Calculated properties

compound, symmetry, case, functional, volume [Å³/atom], expt.
AlPtAc, "P213, #198", -, r2SCAN, 25.6, -
La2Al2Sn, Cmcm, -, r2SCAN, 28.1, -
Zr6O, P-31c, -, r2SCAN, 20.4, -
zinc blende mercuric telluride, -, -, r2SCAN, 35.5, volume = 33.70 Å³/atom (diffraction)
Ba4MgSi2N6, Fddd, -, r2SCAN, 17.6, -
CaScBi, I4/mmm, no spin, r2SCAN+rVV10, 28.5, -
Bi4Sb2Se3, "P-3m1, #164", -, rev-vdW-DF2, 30.3, -
Sc2TeS2, "Immm, #71", -, HSE06, 25.1, -
neodymium hydroxychloride, "P21/m, #11", -, r2SCAN, 12.7, volume = 12.58 Å³/atom (diffraction)
PtCd8Hg7Se8S8, "P1, #1", spin-paired calculation, r2SCAN+rVV10, 26.2, -
Ag8Cd3ZnSi4Te8Se8, C2, -, r2SCAN+rVV10, 27.5, -
In3Hg3Zr2, "P4mm, #99", -, r2SCAN+rVV10, 21.3, -
MgPTe3, C2/m, -, r2SCAN+rVV10, 30.5, -
lithium monoarsenide, "P21/c, #14", -, r2SCAN+rVV10, 17.8, volume = 18.01 Å³/atom (diffraction)
SnFeRu2, "Fm-3m, #225", -, r2SCAN+rVV10, 14.6, volume = 14.91 Å³/atom (diffraction)
CdBaO2, "P3121, #152", -, r2SCAN, 19.6, CdBaO2 (Pnma): volume = 16.86 Å³/atom (diffraction)
SmZn2Al2, I4/mmm, -, r2SCAN, 18.6, -
CoMn, "Pm-3m, #221", -, r2SCAN, 11.5, -
ZrZnCl6, "P-31c, #163", -, r2SCAN+rVV10, 24.8, -
lithium hexafluoroantimonate(V), "Fm-3m, #225", -, r2SCAN+rVV10, 14.6, -
AlPtMgLi, "P4/nmm, #129", -, r2SCAN, 15.1, -
InY2, "Pnma, #62", -, r2SCAN, 28.9, InY2 (P63/mmc): volume = 28.26 Å³/atom (diffraction)
CuBe8Ge4Si3P16, I-4, -, r2SCAN, 17.0, -
InAsTe3, Pnma, -, r2SCAN+rVV10, 31.5, -